## ZrNb2V3N6 (P3m1), -1% uniaxial strain along [0001]
DFT (PBE) results
average volume per atom: 9.9 Å³ per atom

## Ta2Nb3N5 (C2/m)
PET-OMat-S (machine-learned potential) results
average volume per atom: 11.0 Å³ per atom

## Hf4W (P-3m1), at 0.5 GPa
DFT (LDA) results
average volume per atom: 19.8 Å³ per atom

## AlTa2C3 (Cmcm)
PET-OMat-S (machine-learned potential) results
average volume per atom: 10.8 Å³ per atom

## hexagonal AgAsSr (P6<sub>3</sub>/mmc)
DFT (PBEsol) results
average volume per atom: 24.1 Å³ per atom
experiment: volume 24.55 Å³/atom (diffraction)

## HfSnS4 (I-4m2)
DFT (r2SCAN) results
average volume per atom: 25.3 Å³ per atom

## Sn2CdZnO4 (P4/mmm)
DFT (PBE) results
average volume per atom: 14.5 Å³ per atom

## Hf3Zn (Pmm2)
MACE-MPA-0 (machine-learned potential) results
average volume per atom: 20.5 Å³ per atom

## cubic Hf<sub>3</sub>NbO<sub>8</sub> (Pm-3m), pressurized to 3 GPa
DFT (PBEsol) results
average volume per atom: 10.4 Å³ per atom

## tetragonal cadmium tin arsenide (CdSnAs<sub>2</sub>) (P-4m2)
DFT (LDA) results
average volume per atom: 27.0 Å³ per atom

## orthorhombic CoNiSn<sub>2</sub> (Pmm2)
DFT (PBEsol) results
average volume per atom: 16.0 Å³ per atom

## hexagonal Cu<sub>2</sub>SeTe (P-6m2), -1.6% axial strain in the [0001] direction
DFT (r2SCAN) results
average volume per atom: 18.7 Å³ per atom

## hexagonal LiNbS<sub>2</sub> (P-6m2), -1.5% (0001) biaxial strain
DFT (PBEsol) results
average volume per atom: 15.3 Å³ per atom
experiment: unstrained LiNbS2 (P63/mmc): volume 15.49 Å³/atom (diffraction)

## monoclinic CoNiSi<sub>4</sub> (C2/m), +1.5% axial strain in the [001] direction
GFN1-xTB (tight binding) results
average volume per atom: 14.2 Å³ per atom

## GaAlO3 (Cm), -0.75% biaxial strain in the (001) plane
DFT (PBEsol) results
average volume per atom: 9.9 Å³ per atom

## monoclinic Bi<sub>2</sub>GaIn<sub>3</sub>Sb<sub>2</sub> (Cm)
PET-OMat-S (machine-learned potential) results
average volume per atom: 36.7 Å³ per atom